Crystal, Space group, Case, lab value, Functional, Theoretical smallest direct gap [eV]
ZnPb₅Se₆, #12, -, -, SOGGA11-X, 2.920
In₄Al₂AsPSb₄, #5, at 1 GPa, -, MN12-SX, 0.465
K₂Tl₃InBr₆, #5, +1.5% biaxial strain in the (001) plane, -, B3PW91, 3.745
Ca₄Bi₆O₁₃, #38, at 20 GPa, "Ca4Bi6O13 (Amm2) at ambient pressure: band gap 2.82 eV (powder, diffuse reflectance)", HSE06, 2.648